r²SCAN+U+rVV10 predicts that ZrNiF$_7$ (P2$_1$, monoclinic) has a computed direct gap E$_g$^dir of 0.67 eV.

r2SCAN meta-GGA gives Ni$_8$CrSi$_2$ (Immm, orthorhombic) a formation energy of -0.26 eV per atom.

In the lab, ZrO2 (P21/c) shows a bulk modulus of 159 GPa (powder, 298 K, synchrotron X-ray diffraction under hydrostatic pressure). r2SCAN meta-GGA predicts that ZrO2 (C2/m) has an incompressibility of 69 GPa.

r2SCAN meta-GGA gives ZnCuMn$_2$ (P4mm, tetragonal) a V/N of 13.5 Å³/atom.

r2SCAN meta-GGA predicts that Mn$_3$CaGe (Cm, monoclinic) has a formation energy of -0.16 eV per atom.

r2SCAN meta-GGA predicts that FeMn$_3$Ge$_3$ (Pmma, orthorhombic) has a net spin moment of 1.66 Bohr magnetons per atom.

r2SCAN meta-GGA predicts that CdBeO2 (P41212) has a V/N of 10.7 Å³/atom.

r2SCAN meta-GGA gives the (100) surface of rock-salt BaS a γ$_{surf}$ of 0.37 J/m².

r²SCAN+rVV10 predicts that ZnCuP (F$\bar{4}$3m, cubic) (nonmagnetic calculation) has a shear modulus of elasticity of 42.6 GPa and a tensile modulus of 113 GPa.

r2SCAN meta-GGA gives AlB$_3$C$_3$ (C2/m, monoclinic) a V/N of 8.9 Å³/atom.

r2SCAN meta-GGA predicts that Fe$_4$LiN$_4$ (P$\bar{4}$, tetragonal) has a highest magnetic moment on any atom of 3.00 Bohr magnetons, a J$_s$ of 0.00 T, a magnitude of the spin polarization at the Fermi level of 0.00 % and a magnetic energy difference ΔE = E$_{other}$ − E$_{FM}$ (lowest-energy other order) of -373 meV per magnetic atom.

r²SCAN+U predicts that TiCrCuO$_4$ (P2$_1$/m, monoclinic) has a formation energy of -2.36 eV per atom.

r²SCAN+U, by a search for non-collinear orders gives mcbirneyite (V$_2$Cu$_3$O$_8$) a net moment μ$_{net}$ with unconstrained spin directions of 0.00 μB per formula unit.

r²SCAN+U+rVV10 predicts that YVI5 (C2/m) has a formation energy of -1.18 eV per atom.

r²SCAN+rVV10 predicts that FeSi$_3$P$_5$ (P1, triclinic) has a net spin moment of 0.09 Bohr magnetons per atom.

r2SCAN meta-GGA gives ScCu$_3$O$_3$ (I4$_1$32, cubic) a V/N of 14.6 Å³/atom.

HSE06+D3 gives Sc(AsF6)F2 (P-1) a computed band gap of 8.00 eV.

r²SCAN+rVV10 gives RuCu$_2$Te$_3$ (Cm, monoclinic) a formation energy of -0.19 eV per atom.

r²SCAN+rVV10 predicts that Bi$_4$Pd$_3$Rh$_2$ (P6$_3$/mmc, hexagonal) has a mass per unit volume of 12.18 g/cm^3, a decomposition energy (negative if stable) of 48 meV atom⁻¹, a cohesive energy of 4.11 eV per atom and an electronic DOS g(E$_F$) of 0.71 per eV per atom.

r²SCAN+rVV10 predicts that Sn$_2$AuSiAs$_3$ (P4/mmm, tetragonal) has a net spin moment of 0.00 Bohr magnetons per atom.

In the lab, Sc2O3 (Ia-3) shows a volume of 11.89 Å³/atom (296 K, diffraction). r2SCAN meta-GGA predicts that Sc$_2$O$_3$ (R$\bar{3}$c, rhombohedral) (nonmagnetic calculation) has a V/N of 11.7 Å³/atom.

r2SCAN meta-GGA gives BiAtO$_2$ (R$\bar{3}$m, rhombohedral) a V/N of 21.3 Å³/atom.

r²SCAN+rVV10 gives Mg$_2$OCN$_2$ (P4/mmm, tetragonal) a formation energy of -1.32 eV per atom.

r2SCAN meta-GGA predicts that Ti2Zn3Sn (Cmmm) (remark: the magnetic order is undecided) has a net spin moment of 0.00 Bohr magnetons per atom.